First-principles data

PdCd (space group P6̄m2), in the AgCd lattice / GGA-PBE / density of states within about 0.2 eV of the Fermi level: 0.485 states/eV per atom / mean Fermi velocity: 7.013 10⁵ m/s / shear modulus (Hill average): 20.86 GPa / Young's modulus (Hill average): 55.93 GPa / elastic constant C11: 79.59 GPa / elastic constant C12: 42.59 GPa
VTaGe2 (space group R-3m), on the lattice of VTaSi2 / GGA-PBE / density of states within about 0.2 eV of the Fermi level: 0.841 states/eV per atom / mean Fermi velocity: 3.097 10⁵ m/s
Cr₂OSe (space group P4̄m2) / r²SCAN (remark: not the ground state) / density of states within about 0.2 eV of the Fermi level: 0.113 states/eV per atom / spin polarisation near the Fermi level: -5.43 % / largest spin moment on one atom: 2.339 μB
CuSe (space group P4/nmm) / rev-vdW-DF2 / density of states within about 0.2 eV of the Fermi level: 0.682 states/eV per atom / mean Fermi velocity: 4.744 10⁵ m/s
CoNi₃Al₄ (space group R3̄m), under biaxial strain of +3% in the (0001) plane / GGA-PBE / density of states within about 0.2 eV of the Fermi level: 0.528 states/eV per atom / energy relative to the unstrained cell: 23.55 meV/atom / mean in-plane stress, positive in tension: 9.889 GPa
PbNi₂O₃ (space group Cmmm), P = 2 GPa / GGA-PBEsol / density of states within about 0.2 eV of the Fermi level: 0.661 states/eV per atom / spin polarisation near the Fermi level: -28.74 % / largest spin moment on one atom: 0.217 μB
Ag₃CuPd₂Sn₂ (space group Pm) / DFT-LDA / density of states within about 0.2 eV of the Fermi level: 0.362 states/eV per atom
ZnCd2 (space group I4/mcm) / DFT-LDA / density of states within about 0.2 eV of the Fermi level: 0.294 states/eV per atom
SiIn (space group P6₃mc) / GGA-PBE / density of states within about 0.2 eV of the Fermi level: 0.447 states/eV per atom / mean Fermi velocity: 8.147 10⁵ m/s
Fe2PtNi (space group Cmmm), -3% uniaxial strain along [001], other dimensions held / GGA-PBEsol / density of states within about 0.2 eV of the Fermi level: 0.621 states/eV per atom / mean Fermi velocity: 4.390 10⁵ m/s / spin polarisation near the Fermi level: -43.32 % / largest spin moment on one atom: 2.753 μB
Ir₇Ni (space group C2/m) / GGA-PBE / density of states within about 0.2 eV of the Fermi level: 1.080 states/eV per atom
cubic LaFeO3 (space group Pm-3m) / RPBE / density of states within about 0.2 eV of the Fermi level: 0.473 states/eV per atom / spin polarisation near the Fermi level: -53.94 % / largest spin moment on one atom: 2.809 μB [lab value: LaFeO3 (orthorhombic perovskite, Pnma): ordered moment 4.6 μB (for Fe)]
TaCr4CN4 (space group P3m1) / rSCAN / density of states within about 0.2 eV of the Fermi level: 0.574 states/eV per atom
Ag₂Ni₃Sn₂ (space group Cm), under biaxial strain of -1.5% in the (010) plane / LAK / density of states within about 0.2 eV of the Fermi level: 0.556 states/eV per atom
TiNbCu₂ (space group Pmm2), P = 8 GPa / WC / density of states within about 0.2 eV of the Fermi level: 0.691 states/eV per atom / mean Fermi velocity: 3.948 10⁵ m/s
TaSnSe₄, sheet / r²SCAN / density of states within about 0.2 eV of the Fermi level: 0.243 states/eV per atom
Fe₂CoPdNi₄ (space group Pmmm) / GGA-PBE / density of states within about 0.2 eV of the Fermi level: 0.679 states/eV per atom / spin polarisation near the Fermi level: -56.98 % / largest spin moment on one atom: 2.852 μB
Sb₂AsPF (space group C2/m) / PBE+D3(BJ) / density of states within about 0.2 eV of the Fermi level: 0.165 states/eV per atom
CoPdGe₂ (space group Pmn2₁), under uniaxial strain of +1.5% in the [100] direction / PW91 / density of states within about 0.2 eV of the Fermi level: 0.400 states/eV per atom / energy relative to the unstrained cell: 0.505 meV/atom / uniaxial stress, positive in tension: 0.808 GPa
Cd₃PAs (space group Cmme) / AM05 / density of states within about 0.2 eV of the Fermi level: 0.217 states/eV per atom
NbSiC₂ (space group P6₃mc) / GGA-PBEsol / density of states within about 0.2 eV of the Fermi level: 0.399 states/eV per atom
PdIr (space group P3̄m1) / vdW-DF-cx / density of states within about 0.2 eV of the Fermi level: 1.547 states/eV per atom
IrIn (space group Pm3̄m), (001) biaxial strain, ε∥ = +3%, ε⊥ = 0 / GGA-PBE / density of states within about 0.2 eV of the Fermi level: 0.605 states/eV per atom / mean Fermi velocity: 3.366 10⁵ m/s / energy relative to the unstrained cell: 29.41 meV/atom / mean in-plane stress, positive in tension: 8.676 GPa
ordered Hf₀.₅Ti₀.₅N (space group P4/mmm), strained +3.6% in shear between [100] and [001] / r²SCAN / density of states within about 0.2 eV of the Fermi level: 0.398 states/eV per atom / mean Fermi velocity: 7.495 10⁵ m/s / energy relative to the unstrained cell: 6.385 meV/atom / shear stress: 5.346 GPa